Computed values

compound, space group, case, theory, theoretical bandgap energy [eV], experiment
Ag4Cu, P4/nmm, "(100) surface, 5.7 Å film", PBEsol, 0.0, -
GaNiV4, Cmmm, "(100) surface, 9.8 Å thick film", LDA, 0.0, -
Cu4P2Sc, R-3m, "(11-20) surface, 5.9 Å thick film", LDA, 0.0, -
Cl2Sn, C2/m, -, optB86b-vdW, 2.0, "Cl2Sn (Pnma): band gap 3.9 eV (300 K, diffuse reflectance)"